Simulation summary

| crystal | symmetry | system | experimental value | theory | theoretical smallest direct gap [eV] |
|---|---|---|---|---|---|
| SrInAlTe4 | #125 | - | - | HSE12 | 2.017 |
| BaPbHgO2Br2(010) | #8 | thickness t = 6.2 Å | - | HISS+SOC | 4.035 |
| Cd3Zn2Te5 | #8 | - | Zn0.40Cd0.60Te (alloy, F-43m): band gap 1.84 eV (film, 4.5 K, exciton photoluminescence plus binding energy) | r²SCAN+rVV10 | 1.251 |
| Cd2Hg2SSe3(11-20) | #156 | thickness t = 10.7 Å | - | LDA | 1.048 |
| CdZn2S3(100) | #44 | thickness t = 3.9 Å | - | HISS | 4.055 |
| MgTeMoO6 | #18 | - | - | r²SCAN+rVV10 | 3.401 |
| Ge3SeTe2 | P3m1 | (11-20) surface, 6.1 Å film | - | BEEF-vdW | 0.839 |
| Rb4BeP2 | - | (11-20) surface slab, film thickness ~9 Å, plane indexed on the ordered lattice, Sn replacing the outermost Be atoms | - | HSE06 | 0.609 |